Computed values

We ran MACE-MPA-0 (machine-learned potential) on triclinic SnGeSi$_{2}$O$_{8}$ (P$\bar{1}$) and found that its shear modulus (Hill average) is 145.6 GPa, its Young's modulus (Hill average) is 361.5 GPa, its highest zone-centre vibration of the computed cell is 832.2 cm⁻¹ and its energy of mixing from GeSiO4 and SnSiO4 in the P21/c structure is 21.91 meV/atom.
When the (100) surface of Na2MgCl4 (Pbam) (13.7 Å film) is calculated with PET-MAD-S 1.6 (machine-learned potential), the surface energy is 0.38 J/m2.
We ran PET-OMAD-S+D3(BJ) (machine-learned potential) on orthorhombic Pb$_{2}$HfZrS$_{6}$ (Pmc2$_{1}$) and found that its bulk modulus is 41 GPa.
When In6As3SbP2 (P31m) is calculated with SevenNet-l3i5 (machine-learned potential), the volume is 29.5 Å³/atom.
We ran r2SCAN on a neutral Se vacancy (site 2 of 3) in a sheet of Ge4SSe3 (32-atom cell) and found that its electron affinity is 3.62 eV.
When the (111) surface of delta′-LiAl3 (Pm-3m) (11.6 Å film) is calculated with r2SCAN, the density of states within about 0.2 eV of the Fermi level is 0.387 states/eV per atom.
In experiments on GaN (P63mc), the ionisation energy is 7.5 eV (p-type; sum of electron affinity and band gap). When the (10$\bar{1}$0) surface plane of hexagonal gallium mononitride (11.2 Å film) is calculated with PBE, the ionization energy is 5.68 eV.
In experiments on PtGe (Pnma), the volume is 16.08 Å³/atom (diffraction). When MnP-type platinum monogermanide is calculated with PET-OMat-S (machine-learned potential), the volume is 16.8 Å³/atom.